We ran r²SCAN+SOC on CoRuSc4 (I422, tetragonal) (8 GPa) and found that its DOS within ~0.2 eV of EF is 0.890 states/eV per atom.
We ran AM05 on AuVZr2 (P4/mmm, tetragonal) and found that its DOS within ~0.2 eV of EF is 1.207 states/eV per atom and its Fermi-surface average of vF is 2.859 10⁵ m/s.
We ran HSE06 on GaCo2Zr (Fm-3m, cubic) (lattice parameters set to ZrPd2Ga values) and found that its DOS within ~0.2 eV of EF is 0.319 states/eV per atom, its spin polarization near EF is -40.65 % and its maximum site-projected spin moment is 1.860 μ_B.
We ran HSE06 on ordered Hg0.6Cd0.4Se (R-3m, rhombohedral) (remark: doubtful) and found that its DOS within ~0.2 eV of EF is 0.324 states/eV per atom.
When CsKUBr6 (F-43m) is calculated with LDA+U (remark: doubtful), the DOS within ~0.2 eV of EF is 0.917 states/eV per atom and the spin polarization near EF is 100 %.
When SnZr3 (P6_3/mmc, hexagonal) is calculated with r²SCAN+rVV10, the DOS within ~0.2 eV of EF is 0.789 states/eV per atom.
We ran rSCAN on Ir2Nb (Fd-3m, cubic) and found that its DOS within ~0.2 eV of EF is 1.243 states/eV per atom.
We ran PBEsol+SOC on Co7Pt (Fm-3m) (+1% biaxial strain in the (001) plane) and found that its DOS within ~0.2 eV of EF is 1.163 states/eV per atom, its maximum site-projected spin moment is 1.766 μ_B and its maximum magnitude of the site-projected orbital moment is 0.075 μ_B.
We ran HSEsol on BaPd2Sb2 (I4/mmm) (+3.6% uniaxial strain along [100], other dimensions held) and found that its DOS within ~0.2 eV of EF is 0.367 states/eV per atom.
We ran HSE06 on Nb3TiC2Sn2 (P3m1, trigonal) and found that its DOS within ~0.2 eV of EF is 0.338 states/eV per atom.
We ran LDA on AgPt5 (P4/mmm, tetragonal) and found that its DOS within ~0.2 eV of EF is 1.391 states/eV per atom.
When Ni2Mn3Cr (Amm2, orthorhombic) (8 GPa) is calculated with r²SCAN, the DOS within ~0.2 eV of EF is 1.205 states/eV per atom.
When Bi3Sb2S2 (C2/m, monoclinic) is calculated with PBEsol, the DOS within ~0.2 eV of EF is 0.323 states/eV per atom.
Measurements on unstrained GaMnGe (Cu2Sb type, P4/nmm) find an ordered moment of 1.66 μB (for Mn, M(I) site). When GaMnGe (P4/nmm, tetragonal) (+2% equibiaxial strain in (001), other strain components zero) is calculated with SOGGA, the DOS within ~0.2 eV of EF is 0.737 states/eV per atom, the spin polarization near EF is -46.54 % and the maximum site-projected spin moment is 1.810 μ_B.
When Pt2WSe4STe (Cm, monoclinic) is calculated with HLE17, the DOS within ~0.2 eV of EF is 0.387 states/eV per atom.
We ran PBEsol on Cu3Al2 (R-3m, rhombohedral) and found that its DOS within ~0.2 eV of EF is 0.244 states/eV per atom.
When CsCl-type AlIr is calculated with vdW-DF-cx, the DOS within ~0.2 eV of EF is 0.334 states/eV per atom and the Fermi-surface average of vF is 4.012 10⁵ m/s.
When In2Fe (Fddd, orthorhombic) is calculated with r²SCAN (remark: not the ground state), the DOS within ~0.2 eV of EF is 0.539 states/eV per atom, the spin polarization near EF is -30.42 % and the maximum site-projected spin moment is 2.550 μ_B.
When InSe (Pm-3m) (on the lattice of InTe) is calculated with GW (G₀W₀@PBEsol), the DOS within ~0.2 eV of EF is 0.755 states/eV per atom and the Fermi-surface average of vF is 5.278 10⁵ m/s.
When PuBr3 (P63/m) is calculated with r²SCAN (remark: doubtful), the DOS within ~0.2 eV of EF is 1.208 states/eV per atom and the spin polarization near EF is 100 %.
When NiNbTa (P4/nmm, tetragonal) (lattice parameters set to TaNbPd values) is calculated with WC, the DOS within ~0.2 eV of EF is 0.978 states/eV per atom.
In experiments on unstrained GaFe3 (Fm-3m), the ordered moment is 1.7 μB (for Fe). We ran HSE06 on L12 GaFe3 (-1% strain applied along the [110] axis) and found that its DOS within ~0.2 eV of EF is 0.407 states/eV per atom, its spin polarization near EF is -38.75 % and its maximum site-projected spin moment is 2.879 μ_B.
When ScInGe (Cmcm) is calculated with SOGGA, the DOS within ~0.2 eV of EF is 0.425 states/eV per atom.
We ran rev-vdW-DF2 on VNbHfTe6 (P3m1, trigonal) and found that its DOS within ~0.2 eV of EF is 0.662 states/eV per atom, its spin polarization near EF is 32.02 % and its maximum site-projected spin moment is 1.335 μ_B.
When Cu3Pd2Co2 (Imm2, orthorhombic) (+2% strain applied along the [100] axis) is calculated with LDA, the DOS within ~0.2 eV of EF is 1.094 states/eV per atom, the spin polarization near EF is -71.36 % and the maximum site-projected spin moment is 1.710 μ_B.
We ran PBEsol on Cu3Ta2 (I4/mmm, tetragonal) and found that its DOS within ~0.2 eV of EF is 0.811 states/eV per atom.
When Pd2Se3 (R-3m, rhombohedral) is calculated with SG4, the DOS within ~0.2 eV of EF is 0.342 states/eV per atom.
When RuSi (Fm-3m) is calculated with GW (G₀W₀@PBEsol), the DOS within ~0.2 eV of EF is 0.367 states/eV per atom.
When Ni2PdLu3 (P4/mmm, tetragonal) ((100) in-plane biaxial strain of +2%) is calculated with AM05, the DOS within ~0.2 eV of EF is 0.643 states/eV per atom.
We ran PBEsol+SOC on Y3FeIn5 (P-62m) (remark: not the ground state) and found that its DOS within ~0.2 eV of EF is 0.830 states/eV per atom, its maximum site-projected spin moment is 1.763 μ_B and its maximum magnitude of the site-projected orbital moment is 0.175 μ_B.
When IrV7 (I4/mmm, tetragonal) is calculated with r²SCAN, the DOS within ~0.2 eV of EF is 0.893 states/eV per atom, the Hill-averaged shear modulus GH is 72.88 GPa, the Hill-averaged Young's modulus is 197.3 GPa, the c11 is 313.2 GPa, the c12 is 199.7 GPa and the c13 is 160.7 GPa.
We ran PBEsol on Mg5Cu (P4/mmm, tetragonal) (remark: doubtful) and found that its DOS within ~0.2 eV of EF is 0.382 states/eV per atom.